Computed values

PW91 gives ordered InGa0.5Al0.5O3 (space group P-6m2, #187) (remark: doubtful: it includes the strain energy of another functional's geometry) a formation energy per atom of -1.99 eV per atom.
MACE-MPA-0 (machine-learned potential) gives ScPb2TaO6 (space group Amm2) (+1% uniaxial strain along [001], other dimensions held) a wavenumber of the lowest-lying optical phonon at the Brillouin zone centre (negative if imaginary) of 40.46 cm-1.
DFT-PBE predicts that ordered Ga0.5In1.5O3 (space group Cm, #8) (+2.4% biaxial strain in the (001) plane) has a maximum distance from In to its first-shell neighbors of 2.569 angstrom and an εzz (z normal to the (001) plane) of -1.206 %.
DFT-PBEsol gives ordered W0.5Mo0.5O3 (space group P4cc, #103) an a-axis lattice constant of 5.212 angstrom, a c lattice constant of 7.933 angstrom, a crystal density of 5.790 g/cc, an avg. NN distance rNN of 1.817 angstrom, a d_min(W–first shell) of 1.767 angstrom and a maximum distance from W to its first-shell neighbors of 1.902 angstrom.
DFT-PBE predicts that LuO7ScSi2 (space group C2, #5) (+1.6% biaxial strain in the (010) plane) has an average volume per atom of 12.5 Å3/atom.
DFT-r2SCAN gives ordered GaTe0.5S0.5 (space group Fmmm, #69) (remark: doubtful: the gap is so narrow that the bands may be crossed or inverted) a calculated energy gap of 0.06 eV.
MACE-MPA-0 (machine-learned potential) gives AlC2Nb (space group R-3m, #166) a wavenumber of the lowest-lying optical phonon at the Brillouin zone centre (negative if imaginary) of 137.9 cm-1.
DFT-PBE predicts that Na2Be3S4 (space group P-6m2) (remark: doubtful; without LO-TO splitting) has a maximum zone-center phonon frequency (no LO-TO splitting) of 774 cm-1.
revPBE predicts that CdO6Zn5 (space group Cm, #8) (+1.2% biaxial strain in the (100) plane) has a calculated minimum direct band gap of 0.566 eV.
vdW-DF-cx predicts that a sheet of InGaSSe (remark: doubtful) has an ionization energy of 6.12 eV.
DFT-r2SCAN gives C3Pb2Si3Sn2 (space group P3m1, #156) (remark: doubtful: it includes the strain energy of another functional's geometry) a formation energy per atom of 0.35 eV per atom.
DFT (LDA) predicts that Cd2PbSeTe2 (space group Imm2, #44) has an average volume per atom of 34.9 Å3/atom.
PBE+D3(BJ) gives WMo2VS8 (space group P3m1) (+1% uniaxial strain along [11-20]) a DOS near EF (about ±0.4 eV) of 0.154 states/eV per atom, a spin polarization near the Fermi level of -23.13 %, a highest spin moment of any atom of 0.704 Bohr magnetons, a strain energy of 1.009 meV atom⁻¹ and a uniaxial stress (tension positive) of 2.033 GPa.
MACE-MPA-0 (machine-learned potential) gives TiGeSi (space group F222) (-0.5% biaxial strain in the (001) plane) an average volume per atom of 14.9 Å3/atom.
AM05 predicts that GeIn2O7Si (space group Cm, #8) (remark: doubtful: it includes the strain energy of another functional's geometry) has a formation energy per atom of -1.93 eV per atom.
DFT (LDA) gives IrNiPt2Si4 (space group Pm, #6) a calculated energy gap of 0.00 eV.
DFT-PBE predicts that Cu5NiSn2 (space group Amm2) (at 5 GPa) has a DOS(EF) of 0.379 states/eV per atom.
DFT-PBEsol predicts that indium monobismuthide (space group Pmmn, #59) (-2% biaxial strain in the (001) plane) has a DOS(EF) of 0.440 states/eV per atom and a mean biaxial stress (tension positive) of -1.691 GPa.
DFT-PBE predicts that ordered Pd2Ge0.5Si0.5 (space group P-6, #174) has a formation energy per atom of -0.62 eV per atom.
DFT (LDA) gives GaLuN3Y (space group P3m1, #156) a hole effective mass mh* harmonically averaged over directions of 0.590 mₑ.
DFT-HSE06 gives zinc tin trioxide (space group R32, #155) a calculated energy gap of 2.68 eV. In the lab, ZnSnO3 (R-3) shows an optical gap of 3.7 eV (at an unstated temperature, by optical absorption).
r2SCAN+rVV10 gives BaGe2HfO7 (space group Imma, #74) a calculated minimum direct band gap of 2.789 eV.
DFT-r2SCAN predicts that CdHgMgSe3 (space group P3m1, #156) (+1.6% biaxial strain in the (11-20) plane, other dimensions held) has a hole effective mass mh* harmonically averaged over directions of 0.194 mₑ, a strain energy of 4.652 meV atom⁻¹ and a mean biaxial stress (tension positive) of 1.703 GPa.
DFT-PBE gives BaRu2 (space group P6/mmm) a resistivity–mean free path product in the basal plane of 11.49 10⁻¹⁶ Ω m² and a ρ × λ parallel to the c axis of 24.85 10⁻¹⁶ Ω m².
DFT-PBE gives ZrGeO4 (space group Cmmm) (remark: without LO-TO splitting) a maximum zone-center phonon frequency (no LO-TO splitting) of 756 cm-1. Measurements on ZrGeO4 (I41/a) find a highest zone-centre phonon of 802 cm⁻¹ (powder, Raman spectroscopy).
AM05 gives MoN4Nb2Ti (space group P-3m1, #164) (-1.5% biaxial strain in the (0001) plane, other dimensions held) a DOS near EF (about ±0.2 eV) of 0.380 states/eV per atom.
DFT (LDA) gives CsCl-type RuTa a DOS near EF (about ±0.2 eV) of 1.498 states/eV per atom and a mean Fermi speed of 3.609 10⁵ m/s.
DFT-r2SCAN gives an isolated sheet of O8Te2Zr a calculated energy gap of 3.39 eV.
DFT-r2SCAN gives Mn2O5Sr2 (space group Pbam, #55) (remark: not the ground state) a highest spin moment of any atom of 3.638 Bohr magnetons. Experimentally, it has an ordered moment of 3.44 μB (for Mn, 20 K, neutron powder diffraction).
MACE-MPA-0 (machine-learned potential) predicts that ordered Sc0.5In0.5N (space group R-3m, #166) (+1% biaxial strain in the (0001) plane) has a strain energy of 3.010 meV atom⁻¹ and a mean biaxial stress (tension positive) of 3.846 GPa.
DFT-PBE predicts that ordered NiSi0.25Ge0.75 (space group Pm, #6) (+2% biaxial strain in the (001) plane) has an average volume per atom of 13.6 Å3/atom.
PET-OMAD-S (machine-learned potential) gives B2 LaMg (space group Pm-3m, #221) (-1% biaxial strain in the (001) plane) a strain energy of -0.011 meV atom⁻¹ and a mean biaxial stress (tension positive) of 0.017 GPa.